Computed values

NaScSSe in #156 / WC / mean electron mass: 1.19 electron masses
La₂Ni₂Zn in #71 / r2SCAN / lattice constant a: 4.402 Å / lattice constant b: 5.480 Å / lattice constant c: 8.430 Å / density: 7.522 g/cm³ / mean distance to the nearest neighbour: 2.710 Å [observed: a = 4.381, b = 5.459, c = 8.605 Å (single crystal, single-crystal diffraction, on the paper's own axes)]
ZnO (zinc oxide) in #156 / DD-r2SCANH / calculated band gap: 3.21 eV [observed: ZnO (phase not stated): band gap 3.2 eV (near room temperature)]
W₂VC₂Si in #8 / BEEF-vdW / calculated band gap: 0.00 eV
Mg₂GeO₄ (magnesium orthogermanate) in #36, at a pressure of 5 GPa / PBEsol / volume: 9.2 Å³ per atom [observed: Mg2GeO4 (Fd-3m) at ambient pressure: volume 10.01 Å³/atom (diffraction)]
Ag₃VTe₄ in #215, biaxially strained by +2% in the (110) plane / HISS (remark: doubtful: the k-points may have missed a band edge, or a crossing of bands) / calculated band gap: 1.50 eV
CoNi₂AgAl₄ in #123 / r2SCAN / resistivity at 300 K: 12.1 μΩ cm
In₇As₂Bi₅ in #160 / PET-MAD-S 1.6 (machine-learned potential) / elastic constant C44: 17.41 GPa / Poisson's ratio (Hill average): 0.291 / longitudinal speed of sound in a polycrystal: 3.112 km/s / transverse speed of sound in a polycrystal: 1.689 km/s / elastic Debye temperature: 170.9 K
Ca₄ZnHg₃As₄ in #1 / r2SCAN / mean distance from Hg to its 4 nearest neighbours: 2.811 Å
BaMg2As2 in I4/mmm / PBEsol / volume: 25.0 Å³ per atom
CaFeOS in #4, biaxially strained by +2.4% in the (100) plane, cell otherwise fixed / HSE06 / net moment: 0.00 μB per atom
TaSnSe₂ in #187 / LDA / density of states within about 0.4 eV of the Fermi level: 0.399 states/eV per atom